How well do first-principles methods describe Li7P3S11 (P-1)?

### Volume
| source | value | notes |
|---|---|---|
| measured | 19.75 Å³/atom | diffraction |
| r²SCAN | 20.29 Å³/atom | calculated |
| r2SCANh | 20.22 Å³/atom | calculated |